Computed values

211 MAX phase AlCZr2 was studied in HSE06 hybrid DFT, where its average volume per atom equals 17.2 A^3/atom. KTcBr6 (R-3) was studied in r2SCAN meta-GGA, where its volumetric mass density equals 3.968 g/cm^3, its mean NN distance equals 2.582 Å, its length of lattice vector a equals 6.890 Å, its unit cell dimension c equals 18.82 Å and its avg. NN distance at the Tc site (6 neighbors) equals 2.474 Å. scheelite-type BaO4W (I41/a) (starting from the C2/c structure) was studied in PET-OMAD-S (machine-learned potential) (remark: doubtful: a label or description may not fit the structure that was computed), where its average volume per atom equals 16.5 A^3/atom. Within HSE06 hybrid DFT, rhombohedral Cd6S2Se5Zn (R3m) ((0001) plane strained biaxially by -3.6%) is found to have a calculated band gap E_g of 1.47 eV. tetragonal Cr2Nb3 (P4/mmm) was studied in DFT (PBEsol), where its formation energy equals 0.06 eV per atom. rhombohedral C7Mo3Si4 (R3m) was studied in SevenNet-l3i5 (machine-learned potential), where its average volume per atom equals 11.5 A^3/atom. tetragonal Co4Ge6Hf (I-42m) (uniaxially strained by +0.5% along [110]) was studied in r2SCAN meta-GGA, where its avg. transverse strain ε_T equals -0.194 %. Within HSE06 hybrid DFT, triclinic ordered KSn2Se0.5S3.5 (P1) ((010) plane strained biaxially by +2%) is found to have a calculated smallest direct gap of 2.850 eV. CoRu5Sn6 (C2/m) was studied in SevenNet-l3i5 (machine-learned potential), where its incompressibility equals 133 GPa. Within HSE06 hybrid DFT, monoclinic Co2FeMnPd6 (P21/m) is found to have a calculated band gap E_g of 0.00 eV. Within DFT (PBEsol), NbMoB2 (Amm2) (on the lattice of CrMoB2) is found to have a DOS within ~0.2 eV of E_F of 0.330 states/eV per atom and an average band velocity magnitude at E_F of 6.383 10⁵ m/s. orthorhombic Cd3Ti5 (Cmmm) was studied in rMS-RPBEl, where its average volume per atom equals 18.3 A^3/atom. tetragonal Hg4PbS5 (I4/mmm) (external pressure of 0.5 GPa) was studied in HSE06 hybrid DFT, where its calculated band gap E_g equals 0.00 eV. Within PET-OMat-S+D3(BJ) (machine-learned potential), triclinic C15H10O2 (P-1) (external pressure of 2 GPa) is found to have an average volume per atom of 8.3 A^3/atom. Experimentally, C15H10O2 (P-1) at ambient pressure has a volume of 9.78 Å³/atom (296 K, diffraction). Ta2Zr2S6TeSe (Cm) (on the lattice of Ta2Pt2S6TeSe) was studied in HSE06 hybrid DFT, where its DOS within ~0.4 eV of E_F equals 0.304 states/eV per atom. tetragonal CuF6Ta (P42/mcm) was studied in DFT (PBEsol), where its wavenumber of the lowest-lying optical phonon at the Brillouin zone centre (negative if imaginary) equals -37.41 cm^-1, its average high-frequency dielectric constant equals 3.744 and its direction-averaged n(0) equals 1.935. hexagonal Au2SbSn (P-6m2) was studied in OFR2, where its average volume per atom equals 23.0 A^3/atom. orthorhombic ordered In0.75Al0.25P0.5As0.5 (Cmm2) was studied in HSE06 hybrid DFT, where its calculated band gap E_g equals 1.44 eV. trigonal Ge2SiSn3 (P3m1) ((0001) plane strained biaxially by +0.75%) was studied in r2SCAN meta-GGA, where its DOS within ~0.4 eV of E_F equals 0.112 states/eV per atom, its elastic strain energy equals 1.033 meV atom⁻¹ and its average in-plane stress (σ_xx + σ_yy)/2 (tensile > 0) equals 0.846 GPa. ZrTi4N5 (I4/mmm) was studied in SevenNet-0 (machine-learned potential), where its wavenumber of the lowest-lying optical phonon at the Brillouin zone centre (negative if imaginary) equals 100.7 cm^-1. Au2InGa2 (P63/mmc) was studied in r2SCAN meta-GGA, where its length of lattice vector a equals 4.218 Å, its unit cell dimension c equals 13.08 Å, its volumetric mass density equals 10.68 g/cm^3, its mean NN distance equals 2.667 Å, its minimum first-shell distance around Au equals 2.622 Å and its d_max from Au to its first coordination shell equals 2.942 Å. In the lab, it shows a = 4.205, c = 12.967 Å (powder X-ray diffraction). Within DFT (PBEsol), tetragonal IrTi5 (P4/mmm) is found to have a wavenumber of the lowest-lying optical phonon at the Brillouin zone centre (negative if imaginary) of 105.5 cm^-1. MgCd7O8 (Cm) was studied in SevenNet-l3i5 (machine-learned potential), where its formation energy equals -1.20 eV per atom. cubic Br3CsYb (Pm-3m) was studied in HSE06+BSE, where its real part of the complex refractive index at 589 nm with excitonic effects equals 1.943.